Crystal  Symmetry  System  experiment  Functional  Remark  Result
WHf<sub>2</sub>S<sub>6</sub>  #162  -  -  LDA  -  near-Fermi-level density of states (DOS, window half-width ≈ 0.4 eV) 0.536 states/eV per atom
stannite copper cadmium tin selenide  -  Mn dopant on a Cu site, site fraction 1/10  undoped Cu2CdSnSe4 (I-42m): band gap = 0.89 eV  HSE06  doubtful: the moment doesn't fit the electron count, so bands are partly filled on this k-mesh  calculated maximum bandgap in the neighbourhood of the Fermi energy 0.554 eV; calculated gap between the highest occupied and lowest unoccupied levels 0.000 eV; M<sub>tot</sub> per cell 4.75 μ_B; highest spin moment of any atom 4.532 μ_B